Computed values

According to PET-MAD-S 1.6+D3(BJ) (machine-learned potential), MgSc2S4 (Fd-3m) has a volume per atom of 21.3 Å^3/atom. As measured, it has a volume of 21.43 Å³/atom (diffraction).
At the rVV10 level, Ti3Cu (Pm-3n, #223) shows a volume per atom of 15.7 Å^3/atom. When Ti3Cu (P4/mmm) is measured, the volume is 15.53 Å³/atom (diffraction).
At the GFN1-xTB (tight binding) level, ZB indium arsenide (+3% biaxial strain in the (110) plane) shows a volume per atom of 29.0 Å^3/atom. In the lab, unstrained InAs (F-43m) shows a volume of 27.79 Å³/atom (diffraction).
According to MACE-MPA-0 (machine-learned potential), ScAlBN3 (P3m1) has a volume per atom of 10.2 Å^3/atom.
At the DFT (PBE) level, Ca2AgSn (Amm2, #38) (-1.6% uniaxial strain along [001]) shows a volume per atom of 28.1 Å^3/atom.
At the r2SCAN meta-GGA level, SnGeTe2 (C2/m, #12) (C2/m order) shows a volume per atom of 29.7 Å^3/atom.
At the DFT (PBE) level, Pb2CuCdO4 (P4/mmm) shows a volume per atom of 17.2 Å^3/atom.
At the PET-OMAD-S (machine-learned potential) level, Ag3Al5 (P4/mmm, #123) (+1% biaxial strain in the (001) plane) shows a volume per atom of 16.4 Å^3/atom.
According to rev-vdW-DF2, GeSi2C3 (P3m1, #156) has a volume per atom of 11.7 Å^3/atom.
At the PET-OMat-S (machine-learned potential) level, GeSiC (Imm2) (-1% biaxial strain in the (001) plane) shows a volume per atom of 14.3 Å^3/atom.
At the PET-MAD-S 1.6+D3(BJ) (machine-learned potential) level, Cs2TaNbO6 (Pmm2, #25) (-3.6% biaxial strain in the (001) plane) shows a volume per atom of 17.3 Å^3/atom.
According to MEAM (force field), Fe (iron) (Im-3m, #229) (started as bcc) has a volume per atom of 11.7 Å^3/atom. As measured, it has a volume of 11.77 Å³/atom (300 K, diffraction).
According to rVV10, HfSnSe2Te2 (P2/m, #10) has a volume per atom of 30.6 Å^3/atom.
According to PBEsol+D3, K6NBr3 (Fm-3m) has a volume per atom of 35.8 Å^3/atom.
At the DFT (PBEsol) level, HgZn2SeTe2 (P3m1, #156) (at 2 GPa) shows a volume per atom of 27.2 Å^3/atom.
According to AM05, B2 TiRu (Pm-3m, #221) has a volume per atom of 14.1 Å^3/atom. In experiments on it, the volume is 14.47 Å³/atom (diffraction).
According to MACE-MPA-0+D3(BJ) (machine-learned potential), GeSiO4 (P21, #4) has a volume per atom of 15.5 Å^3/atom.
At the DFT (PBEsol) level, delafossite copper aluminum oxide (R-3m, #166) shows a volume per atom of 10.0 Å^3/atom. Experimentally, it has a volume of 10.04 Å³/atom (diffraction).
At the DFT (PBEsol) level, KHgAs (P63/mmc) shows a volume per atom of 29.5 Å^3/atom. Experiment gives KHgAs (P63/mmc) a volume of 29.24 Å³/atom (diffraction).
At the PBE+D3(BJ) level, VReS4 (P-3m1) shows a volume per atom of 16.4 Å^3/atom.
According to DFT (PBEsol), eta-Cu2In (P63/mmc, #194) has a volume per atom of 14.7 Å^3/atom.
At the PET-MAD-S 1.6 (machine-learned potential) level, Ti2CO2 (I-4m2, #119) (+3% uniaxial strain along [100]) shows a volume per atom of 12.7 Å^3/atom.
According to DFT (PBEsol), MoSTe (F-43m) has a volume per atom of 21.7 Å^3/atom.
At the PET-OMAD-S (machine-learned potential) level, Ta5NbRu6 (C2/m, #12) shows a volume per atom of 15.5 Å^3/atom.